Relaxed structures from a DFT study of 3C-SiC (F-43m) with Be on 3.12% of the C sites (1.5×10²¹ cm⁻³); periodic array of neutral dopants, at the undoped r2SCAN lattice

They can include metastable forms, forms that only their symmetry keeps from distorting, and reference structures, such as a clean host or a free molecule. Many lattices were held, and may come from another functional.

A doped cell (1 Be, 31 C and 32 Si atoms, net moment 2 μB), relaxed in r2SCAN on the undoped crystal's lattice:
64
Lattice="8.7134 0 0 0 8.7134 0 0 0 8.7134" pbc="T T T"
Si 2.179 2.182 0.001
Si 6.52 2.193 0.005
Si 4.366 4.347 0.002
Si 6.532 6.534 0.001
Si 8.631 0.082 0.105
Si 2.255 6.459 0.077
C 1.092 1.129 1.13
C 5.444 1.094 1.093
C 3.268 3.271 1.09
C 7.619 3.269 1.093
C 1.08 5.425 1.11
C 5.443 5.445 1.09
C 3.289 7.633 1.11
C 7.584 7.621 1.13
Si 2.177 0.006 2.184
Si 6.519 0.006 2.195
Si 4.356 2.182 2.177
Si 8.707 2.195 2.195
Si 2.18 4.347 2.188
Si 6.532 4.358 2.177
Si 4.366 6.533 2.188
Si 8.707 6.537 2.184
C 3.272 1.094 3.266
C 7.621 1.092 3.271
C 1.088 3.271 3.264
C 5.445 3.268 3.267
C 3.268 5.445 3.264
C 7.619 5.442 3.266
C 1.089 7.625 3.268
C 5.443 7.625 3.264
Si 4.373 0.006 4.34
Si 2.183 2.193 4.342
Si 8.707 4.34 4.34
Si 6.52 6.53 4.342
Si 0 0 4.357
Si 6.535 2.179 4.356
Si 4.356 4.358 4.353
Si 2.179 6.534 4.353
C 1.09 1.119 5.416
C 5.449 1.092 5.443
C 3.272 3.269 5.441
C 7.621 3.264 5.443
C 1.092 5.405 5.406
C 5.444 5.442 5.441
C 3.308 7.621 5.406
C 7.595 7.624 5.416
Si 6.535 0 6.535
Si 2.284 0.082 6.453
Si 0 2.178 6.535
Si 4.373 2.195 6.529
Si 6.519 4.34 6.529
Si 2.177 4.351 6.529
Si 8.631 6.43 6.453
Si 4.362 6.537 6.529
C 3.308 1.129 7.627
C 7.595 1.119 7.625
C 1.089 3.267 7.624
C 5.443 3.271 7.623
C 3.289 5.425 7.615
C 7.584 5.405 7.627
C 5.447 7.625 7.624
Be 1.059 7.655 7.594
Si 4.362 0.006 8.712
Si 8.707 4.351 8.712

A doped cell (1 Be, 31 C and 32 Si atoms, net moment 2 μB), relaxed in r2SCAN on the undoped crystal's lattice:
64
Lattice="8.7134 0 0 0 8.7134 0 0 0 8.7134" pbc="T T T"
Si 6.528 2.185 0.004
Si 4.363 4.35 0.004
Si 8.654 0.059 0.139
Si 2.237 6.476 0.136
C 1.098 1.13 1.14
C 5.442 1.091 1.087
C 3.27 3.264 1.087
C 7.622 3.271 1.087
C 1.08 5.407 1.137
C 5.45 5.444 1.087
C 3.306 7.633 1.137
C 7.584 7.616 1.14
Si 2.186 0.009 2.194
Si 6.514 0.004 2.194
Si 4.358 2.18 2.176
Si 8.709 2.199 2.194
Si 2.182 4.336 2.193
Si 6.533 4.355 2.176
Si 4.377 6.531 2.193
Si 8.705 6.527 2.194
C 3.277 1.098 3.273
C 7.615 1.099 3.262
C 1.089 3.268 3.267
C 5.446 3.267 3.267
C 3.277 5.436 3.261
C 7.615 5.436 3.273
C 1.089 7.624 3.267
C 5.446 7.624 3.267
Si 4.378 0.004 4.342
Si 8.705 0.008 4.341
Si 2.182 2.199 4.342
Si 8.709 4.336 4.342
Si 2.187 6.527 4.341
Si 6.515 6.531 4.342
Si 6.533 2.18 4.359
Si 4.358 4.355 4.358
C 1.081 1.128 5.397
C 5.45 1.091 5.448
C 3.27 3.271 5.448
C 7.622 3.263 5.448
C 1.098 5.405 5.396
C 5.442 5.443 5.448
C 3.308 7.615 5.396
C 7.585 7.633 5.397
Si 2.239 0.058 6.398
Si 8.656 6.474 6.398
Si 0.002 2.175 6.537
Si 4.363 2.185 6.531
Si 2.176 4.359 6.536
Si 6.529 4.35 6.531
Si 4.354 6.537 6.536
Si 6.538 8.711 6.537
C 3.275 1.096 7.616
C 7.617 1.097 7.633
C 1.089 3.267 7.624
C 5.446 3.268 7.624
C 3.274 5.439 7.631
C 7.618 5.439 7.616
Be 1.085 7.628 7.625
C 5.446 7.624 7.624
Si 2.176 2.175 8.712
Si 0.002 4.359 8.711
Si 6.538 6.538 8.712
Si 4.355 8.711 8.711
